DFT results

| Formula | Space group | System | observed | Functional | Remark | Result |
|---|---|---|---|---|---|---|
| cadmium oxide (CdO) | P63mc | pressure: 4 GPa | CdO (Fm-3m) at ambient pressure: density = 8.15 g/cm³ (293 K, crystalline) | GGA-PBEsol | - | lattice constant a 3.572 Å; lattice constant c 11.41 Å; density 6.767 g/cm³; mean distance to the nearest neighbour 2.169 Å; shortest distance from Cd to its first shell of neighbours 2.168 Å; longest distance from Cd to its first shell of neighbours 2.185 Å |
| titanium tin selenide (TiSn3Se8) | - | two-dimensional crystal | - | HSE | - | computed band gap 0.57 eV |
| strontium zirconium titanium oxide (Sr2ZrTiO6) | Fm-3m | - | - | HSE | doubtful | hole mass (harmonic mean over directions) 1.175 m_e |
| strontium magnesium selenide (SrMg5Se6) | C2/m | - | - | vdW-DF2 | doubtful: it includes the strain energy of another functional's geometry | formation energy -1.46 eV/atom |
| In4AlPBi4 | Imm2 | - | - | PET-OMAD-S (machine-learned potential) | - | shear modulus (Hill average) 15.40 GPa; Young's modulus (Hill average) 40.90 GPa; Poisson's ratio (Hill average) 0.328; longitudinal speed of sound in a polycrystal 2.995 km/s; transverse speed of sound in a polycrystal 1.516 km/s; elastic Debye temperature 156.9 K |
| CsCl-type FeSi | - | uniaxial strain ε = -1% along [001] | - | MS2 | - | volume 10.3 Å³/atom |
| cobalt germanide (CoGe) | P6/mmm | - | CoGe (Ni3Sn4 type, C2/m): density = 8.24 g/cm³ (pycnometric) | r²SCAN | - | density 8.114 g/cm³; mean distance to the nearest neighbour 2.402 Å; lattice constant a 4.930 Å; lattice constant c 3.838 Å; mean distance from the Co site to its 10 nearest neighbours 2.435 Å |
| Sn | Cmcm | (001) plane strained biaxially by +3% | unstrained Sn (I41/amd): volume = 27.06 Å³/atom (298 K, diffraction) | HSE | - | volume 39.5 Å³/atom |
| CsRb3Cd4O2Te4 | P1 | - | - | HSE | doubtful: it includes the strain energy of another functional's geometry | formation energy -0.99 eV/atom |
| indium gallium aluminum nitride (InGa3Al4N8) | P3m1 | uniaxial strain ε = +1.5% along [0001] | - | HSE | - | computed smallest direct gap 2.454 eV; hole mass (harmonic mean over directions) 0.796 m_e; energy relative to the unstrained cell 2.782 meV/atom; uniaxial stress, positive in tension 6.671 GPa |
| intermetallic Co6PdNi | Pmm2 | - | - | r²SCAN-L | - | net magnetic moment 1.41 μB/atom |
| TeOI2 | Pmmn | - | - | rev-vdW-DF2 | - | bulk modulus 16 GPa |
| barium ytterbium nickel oxide (BaYb2NiO5) | Immm | uniaxial strain ε = +1.5% along [001] | - | HSE | 4f moments left out | net magnetic moment 0.22 μB/atom |
| intermetallic La3Au3Bi4 | I-43d | pressure: 2 GPa | - | HSE | - | computed band gap 0.81 eV |
| intermetallic Ru2Co4Cu | R3m | - | - | r²SCAN | - | computed band gap 0.00 eV |
| intermetallic Ti2Co3Ir | R-3m | - | - | MS-B86bl | - | volume 12.8 Å³/atom |